First-principles data

According to HISS, Ba<sub>2</sub>CaSbBr<sub>2</sub>Cl (space group No. 123) has an elastic constant C13 of 8.36 GPa, an elastic constant C33 of 78.98 GPa, an elastic constant C44 of 10.83 GPa, a Poisson's ratio (Hill average) of 0.249, a longitudinal speed of sound in a polycrystal of 3.602 km/s and a transverse speed of sound in a polycrystal of 2.083 km/s.
At the PBEsol on HSE06 bands + SOC level, α-SnS (space group Pnma) (-0.75% biaxial strain in the (001) plane) (remark: doubtful) shows a hole mobility at 300 K (mean over directions) of 31.55 cm²/(V s) and a hole mobility at 300 K (normal to the strained plane) of 43.75 cm²/(V s). In experiments on unstrained SnS (Pnma), the hole mobility is 90 cm²/(V s) (295 K).
According to DFT (r2SCAN), MnFe2Co3 (space group P4/mmm) (+2.4% biaxial strain in the (110) plane) has a net magnetic moment of 2.34 μB/atom.
According to DFT-PBEsol, Al<sub>3</sub>InNPAs<sub>2</sub> (space group No. 38) has a volume of 19.5 Å³/atom.
According to DFT (r2SCAN), HfCo<sub>2</sub>Au intermetallic (space group No. 123) has a volume of 14.2 Å³/atom.
According to DFT (r2SCAN), Sc<sub>3</sub>Ru<sub>2</sub>In<sub>3</sub> intermetallic (space group No. 189) has a resistivity from phonons at 300 K (in the basal plane) of 42.64 μΩ cm, a resistivity from phonons at 300 K (along c) of 50.61 μΩ cm, an electron-phonon coupling constant λ of 0.656 and an electrons' mean free path at 300 K of 3.980 nm.
According to HISS, In3AlP2Sb2 (space group P3m1) has a volume of 28.2 Å³/atom.
At the DFT-PBEsol level, B<sub>7</sub>N<sub>4</sub>As<sub>3</sub> (space group No. 119) shows a formation energy of -0.18 eV/atom.